| Crystal | Space group | System | Functional | Remark | Result | experiment |
|---|---|---|---|---|---|---|
| TiAl3 | I4/mmm | Cd substituting for Ti (site 2 of 2), 12.5% Cd | PBEsol | - | N(E) within ~0.4 eV of EF 0.364 states/eV per atom | - |
| orthorhombic LaYAuSi3 | Fmmm | neutral Si_{i}, cell size N_atoms = 24 | mTASK | - | N(E) within ~0.4 eV of EF 0.252 states/eV per atom | - |
| trigonal MoN | P3m1 | Sc_{Mo}, site fraction 1/18 | PBEsol | - | N(E) within ~0.4 eV of EF 0.508 states/eV per atom | - |
| SrInB2O6 | R-3 | neutral B vacancy, 40-atom cell | PBEsol | - | N(E) within ~0.4 eV of EF 0.395 states/eV per atom | - |
| W3VS4Te4 | P3m1 | As substituting for Te (site 2 of 4), 1 in 16 | MGGAC | - | N(E) within ~0.4 eV of EF 0.168 states/eV per atom; spin polarization near the Fermi level -26.20 %; M_tot per cell 4.763 Bohr magnetons; maximum site-projected spin moment 1.250 Bohr magnetons | - |
| hexagonal Mg14YSn | P-6m2 | neutral Y_{Mg} (next to 10 Mg and 2 Y), cell size N_atoms = 32 | r2SCAN | - | N(E) within ~0.4 eV of EF 0.517 states/eV per atom | - |
| Mg2Zr2Ti | I4/mmm | - | HSE06 | - | N(E) within ~0.4 eV of EF 0.520 states/eV per atom | - |
| orthorhombic Sc2RhGa8 | Cmmm | - | HSE06 | - | N(E) within ~0.4 eV of EF 0.267 states/eV per atom | - |
| layered perovskite Sr2RuO4 | I4/mmm | - | OFR2 | - | N(E) within ~0.4 eV of EF 0.471 states/eV per atom | - |
| orthorhombic ordered BaLaSb0.5As0.5 | Cmcm | - | PBEsol | doubtful: it relaxed to a cell whose proportions differ from the given one's by over 8% | N(E) within ~0.4 eV of EF 1.041 states/eV per atom; polycrystalline shear modulus in the Voigt-Reuss-Hill approximation 15.89 GPa; polycrystalline Young's modulus (Hill) 41.60 GPa; Γ-point frequency of the computational cell's topmost phonon branch 128.2 cm⁻¹; excess enthalpy over a mechanical mixture of I4/mmm BaLaSb and I4/mmm BaLaAs 15.97 meV per atom; νH 0.309 | - |
| UAuCu4 | F-43m | Zn substituting for Cu, 6.25% Zn | PBEsol | not the ground state | N(E) within ~0.4 eV of EF 1.362 states/eV per atom; spin polarization near the Fermi level 73.94 %; M_tot per cell 5.657 Bohr magnetons; maximum site-projected spin moment 1.482 Bohr magnetons | - |
| trigonal Mg6Pd2Zn | P-3m1 | Cd_{Mg} (next to 3 Mg, 3 Pd and 1 Zn), site fraction 1/24 | r²SCAN+SOC | - | N(E) within ~0.4 eV of EF 0.282 states/eV per atom | - |
| triclinic LaAu9Zn3 | P-1 | neutral V_{Zn} (6-fold site), cell size N_atoms = 26 | r2SCAN | - | N(E) within ~0.4 eV of EF 0.312 states/eV per atom | - |
| tetragonal Nb4N3 | - | Li_{Nb} (5-fold site), site fraction 1/20 | r2SCAN | - | N(E) within ~0.4 eV of EF 0.396 states/eV per atom | - |
| tetragonal MgNiAu6 | P4/mmm | - | HSE06 | - | N(E) within ~0.4 eV of EF 0.291 states/eV per atom | - |
| tetragonal PdAl5 | I4/mcm | - | revTPSS | - | N(E) within ~0.4 eV of EF 0.274 states/eV per atom | - |
| tetragonal HfRh4Ga3 | P4/mmm | neutral Rh_{Ga} (site 1 of 3), cell size N_atoms = 32 | r2SCAN | - | N(E) within ~0.4 eV of EF 0.405 states/eV per atom | - |
| BaAu4In6 | P-6m2 | Ag substituting for In (11-fold site), 1 in 18 | HISS | - | N(E) within ~0.4 eV of EF 0.303 states/eV per atom | - |
| cubic CrMnRuSb | F-43m | neutral V_{Cr}, cell size N_atoms = 32 | PBEsol | doubtful | N(E) within ~0.4 eV of EF 0.438 states/eV per atom; spin polarization near the Fermi level 73.47 %; M_tot per cell 16.09 Bohr magnetons; maximum site-projected spin moment 3.396 Bohr magnetons | - |
| monoclinic Nb4Co3PtGe4 | Pm | - | r2SCAN | - | N(E) within ~0.4 eV of EF 0.552 states/eV per atom; excess enthalpy over a mechanical mixture of Pnma NbCoGe and Pnma NbPtGe 1.143 meV per atom | - |
| orthorhombic V11Co | Immm | - | PBEsol | - | N(E) within ~0.4 eV of EF 1.262 states/eV per atom; polycrystalline shear modulus in the Voigt-Reuss-Hill approximation 49.97 GPa; polycrystalline Young's modulus (Hill) 138.7 GPa; νH 0.388; polycrystalline longitudinal sound velocity 6.326 km s⁻¹; isotropic aggregate VS 2.711 km s⁻¹ | - |
| rock-salt TiC | - | Gd_{Ti}, site fraction 1/16 | PBEsol | - | N(E) within ~0.4 eV of EF 0.177 states/eV per atom; spin polarization near the Fermi level 0.80 %; M_tot per cell 6.814 Bohr magnetons; maximum site-projected spin moment 6.712 Bohr magnetons | - |
| tetragonal Y3Fe4Si4 | I-42m | - | r²SCAN+SOC | - | N(E) within ~0.4 eV of EF 0.817 states/eV per atom | - |
| orthorhombic TiNiSi | - | - | HISS | - | N(E) within ~0.4 eV of EF 0.197 states/eV per atom | - |
| monoclinic Pt3Ni5GeSi3 | Pm | neutral O_{i}, cell size N_atoms = 24 | PBEsol | - | N(E) within ~0.4 eV of EF 0.313 states/eV per atom | - |
| orthorhombic SrCuO2 | - | Re_{Cu}, site fraction 1/8 | r2SCAN | doubtful | N(E) within ~0.4 eV of EF 0.131 states/eV per atom; spin polarization near the Fermi level -10.28 %; M_tot per cell 2.004 Bohr magnetons; maximum site-projected spin moment 0.514 Bohr magnetons | - |
| Ti2NbTa2C5 | R-3m | neutral Ti vacancy, 40-atom cell | mBEEF | - | N(E) within ~0.4 eV of EF 0.268 states/eV per atom | - |
| tetragonal ScNb2Si2 | P4/mbm | - | HSE12+SOC | - | N(E) within ~0.4 eV of EF 0.281 states/eV per atom | - |
| orthorhombic FeAl | Imma | - | PBEsol | - | N(E) within ~0.4 eV of EF 0.848 states/eV per atom; spin polarization near the Fermi level -24.16 %; maximum site-projected spin moment 1.760 Bohr magnetons | FeAl (Pm-3m): ordered moment = 0 μB (for Fe) |
| orthorhombic Mo2P3 | Amm2 | - | HSE06 | - | N(E) within ~0.4 eV of EF 0.162 states/eV per atom | - |
| cubic In3BN4 | P-43m | - | PBEsol | - | N(E) within ~0.4 eV of EF 0.080 states/eV per atom | - |
| HfTi2N3 | P4/nmm | neutral Ti-on-Hf antisite, 48-atom cell | PBEsol | - | N(E) within ~0.4 eV of EF 0.396 states/eV per atom | - |